First-principles data

* ordered MoSe$_{0.5}$Te$_{1.5}$ (space group Imm2), +2% biaxial strain in the (010) plane: optB86b-vdW calculated electronic band gap 0.5 eV
* Ni3Bi2S2 (space group C2/m): DFT (r2SCAN) calculated electronic band gap 0.0 eV; vs observed: band gap 0 eV (a metal, no gap)
* ordered In$_{0.8}$Ga$_{0.2}$As (space group R3m), at 1 GPa: DFT (PBEsol) calculated electronic band gap 0.0 eV; vs observed: In0.8Ga0.2As (alloy, zinc blende, F-43m): band gap 0.55 eV (film, 77 K, photoluminescence)
* MgH$_{2}$MoO$_{5}$ (space group P-1), +2% uniaxial strain along [001], other dimensions held: DFT (PBE) calculated electronic band gap 4.0 eV
* ScB$_{2}$N$_{3}$ (space group Amm2), on the lattice of AlB2N3: rev-vdW-DF2 calculated electronic band gap 0.9 eV
* ordered In$_{0.375}$Ga$_{0.625}$N (space group Pm), +0.5% biaxial strain in the (001) plane: PW91 calculated electronic band gap 0.6 eV
* cristobalite-type BPO$_{4}$, -1% biaxial strain in the (001) plane: HSE06@PBE calculated electronic band gap 9.3 eV
* HfGeZr$_{2}$Se$_{8}$ (space group P-42m): revTPSS calculated electronic band gap 0.3 eV
* HfCoPdSi$_{2}$ (space group Cmme): DFT (r2SCAN) calculated electronic band gap 0.0 eV
* ordered Ge$_{0.5}$Si$_{0.5}$O$_{2}$ (space group Cmmm), +0.8% biaxial strain in the (001) plane: HSE06@PBE calculated electronic band gap 4.5 eV
* beta-GaAlO$_{3}$ (space group C2/m), +2.4% biaxial strain in the (010) plane, other dimensions held: HSE06@PBE calculated electronic band gap 4.3 eV; vs observed: GaAlO3 (alloy, R-3c): band gap 6.45 eV (film, XPS energy-loss onset)
* Ca2RuO4 (space group Cmce), -1% biaxial strain in the (001) plane: DFT (PBEsol) calculated electronic band gap 0.0 eV